DFT results

[r2SCAN+SOC] Ti2Se [P63/mmc]: volume = 18 Å³/atom [experimental value: Ti2Se (Pnnm): volume 16.46 Å³/atom (diffraction)]
[PBEsol] HgInAsSe [R3m]: lowest optical phonon at the zone centre (negative if imaginary) = 27.58 cm⁻¹, reflectance at 589 nm = 39.29 %, refractive index at 589 nm = 3.397, extinction coefficient at 589 nm = 1.746, refractive index at 193 nm = 1.488, extinction coefficient at 193 nm = 2.079
[r2SCAN+SOC] V10CuAu intermetallic [C2/m], +3% shear strain between [010] and [100]: calculated band gap = 0.0 eV
[r2SCAN+D3(BJ)] C8H5NiS5 [P21], at 6 GPa: longest distance from Ni to its first shell of neighbours = 2.110 Å, change in volume = -19.74 %
[PBEsol] D023 InPd3: density of states within about 0.2 eV of the Fermi level = 0.511 states/eV per atom
[PBEsol] C2HfN2W3 [R-3m], on the lattice of HfTi3C2N2: density of states within about 0.2 eV of the Fermi level = 0.531 states/eV per atom
[r²SCAN] O6Pb3Se [R-3], on the lattice of Ba3SeO6: electron effective mass = 0.48 m_e
[PBEsol+D3(BJ)] PbZn5Te6 (lead zinc telluride) [P3m1]: calculated band gap = 0.5 eV
[r2SCAN+D3(BJ)] SbSe2 [C2/m], +1% biaxial strain in the (001) plane: calculated smallest direct gap = 1.026 eV
[vdW-DF-cx] Fe3Al [I4/mmm], -3% biaxial strain in the (001) plane: density of states within about 0.2 eV of the Fermi level = 0.964 states/eV per atom, spin polarisation near the Fermi level = -43.84 %, largest spin moment on one atom = 2.297 μB [experimental value: unstrained Fe3Al (Fm-3m): ordered moment 1.5 μB (for Fe)]
[r²SCAN] Pd3Cd intermetallic [Pm-3m], on the lattice of Pd3In: bulk modulus = 148 GPa
[optB88-vdW] MoS3TeW, two-dimensional structure (remark: doubtful): electron affinity = 4.8 eV
[HSE06] Cd2GeSe4 [I-4]: calculated band gap = 1.9 eV
[PBEsol] Mn3Pb [P63/mmc], at 2 GPa: transverse speed of sound in a polycrystal = 2.353 km/s, elastic Debye temperature = 326.5 K
[r2SCAN+rVV10] ordered Mo0.75W0.25Te2 [Imm2], -2.4% uniaxial strain along [100]: longest distance from W to its first shell of neighbours = 2.730 Å, mean transverse strain = 0.488 %
[RPA@r2SCAN] copper(I) phosphate (Cu3PO4) [P-43m]: formation energy = -1.3 eV/atom
[PET-OMat-S (machine-learned potential)] L12-ordered Au3Cu, +2% biaxial strain in the (110) plane: volume = 17 Å³/atom [experimental value: unstrained Au3Cu (Pm-3m): volume 15.58 Å³/atom (diffraction)]
[HSE06] BaInO6SbSr [F-43m], on the lattice of BaSrNiSbO6: calculated smallest direct gap = 4.344 eV
[LDA] BaO6PbRuSr [F-43m] (remark: not the ground state): magnetic moment = 0.3 μB/atom
[PET-OMat-S (machine-learned potential)] VSn4S4Se6 [P3m1] (remark: doubtful: it includes the strain energy of another functional's geometry): formation energy = -0.4 eV/atom
[HSE06] Zn2PN3 [Cmc21], +2% biaxial strain in the (001) plane, other dimensions held: mean distance to the nearest neighbour = 1.774 Å, shortest distance from N to its first shell of neighbours = 1.621 Å, longest distance from N to its first shell of neighbours = 1.718 Å
[HSE06] ZrSiO4 [I41/amd]: lattice constant a = 6.615 Å, lattice constant c = 5.972 Å, density = 4.660 g/cm³, mean distance to the nearest neighbour = 1.708 Å [experimental value: a = 6.616 Å (zircon, X-ray diffraction), density 4.7 g/cm³ (zircon, mineral)]
[LDA] Nb2Pb [I4/mmm]: density of states within about 0.2 eV of the Fermi level = 0.462 states/eV per atom, mean Fermi velocity = 4.539 10⁵ m/s
[HSE06] Nb6CoPt intermetallic [Pm-3]: calculated band gap = 0.0 eV